{"formula": "spinel Co2ZnS4", "case": "under biaxial strain of -1.2% in the (110) plane", "xc": "LDA", "calculated smallest direct gap [eV]": 0.553}
{"formula": "HgCuAgI4", "sg": "No. 16", "case": "under biaxial strain of +1% in the (001) plane", "xc": "PBE", "volume [Å³/atom]": 38}
{"formula": "CdSe", "sg": "No. 225", "case": "+1.2% strain applied along the [111] axis", "xc": "PBE", "mean Fermi velocity [10⁵ m/s]": 4.088, "energy relative to the unstrained cell [meV/atom]": 0.570, "uniaxial stress, positive in tension [GPa]": 0.775}
{"formula": "AuBNBr", "sg": "No. 156", "case": "in the unit cell of AuBNCl", "xc": "r2SCAN", "remark": "doubtful", "density of states within about 0.2 eV of the Fermi level [states/eV per atom]": 0.212}
{"formula": "BaCo2ZrO6", "sg": "P4/mmm", "xc": "PBE", "remark": "doubtful", "density of states within about 0.2 eV of the Fermi level [states/eV per atom]": 0.508}
{"formula": "NbLi2SbO6", "sg": "No. 146", "xc": "PBEsol", "calculated smallest direct gap [eV]": 3.050}
{"formula": "NbTi3Si4", "sg": "Pmmm", "xc": "PBE", "longest distance from Si to its first shell of neighbours [Å]": 2.930}
{"formula": "Sn2GeSi", "sg": "Pmm2", "case": "-2% biaxial strain in the (001) plane", "xc": "LDA", "remark": "without LO-TO splitting", "highest zone-center phonon [cm-1]": 354}
{"formula": "wurtzite GaSb", "sg": "P63mc", "case": "+1.2% uniaxial strain along [11-20]", "xc": "r2SCAN", "lowest optical phonon at the zone centre (negative if imaginary) [cm⁻¹]": 38.64}
{"formula": "GaInZnTe4", "sg": "No. 5", "case": "under biaxial strain of -3% in the (001) plane", "xc": "PBEsol", "hole mass (harmonic mean over directions) [m_e]": 0.159, "energy relative to the unstrained cell [meV/atom]": 14.12, "mean in-plane stress, positive in tension [GPa]": -2.496}
{"formula": "AlFeLa2O6", "sg": "No. 123", "xc": "vdW-DF-cx", "remark": "doubtful", "spin polarisation near the Fermi level [%]": -75.84}
{"formula": "beta-InI3", "xc": "LDA", "calculated band gap [eV]": 1.8, "observed": "optical gap 2.71 eV (from a Tauc plot for indirect transitions, at an unstated temperature, by diffuse reflectance, on a powder)"}
{"formula": "TiTa3C4", "sg": "No. 47", "xc": "PBE", "volume [Å³/atom]": 11}
{"formula": "Ni3Pd2", "sg": "No. 71", "case": "FM spin arrangement", "xc": "PBE", "volume [Å³/atom]": 13}
{"formula": "YSb", "sg": "No. 225", "case": "in the unit cell of YAs", "xc": "PBEsol", "elastic constant C44 [GPa]": 18.35}
{"formula": "CuO", "sg": "No. 131", "case": "+1.2% strain applied along the [001] axis", "xc": "CHGNet 0.3.0 (machine-learned potential)", "volume [Å³/atom]": 11, "observed": "unstrained CuO (C2/c): volume 10.13 Å³/atom (diffraction)"}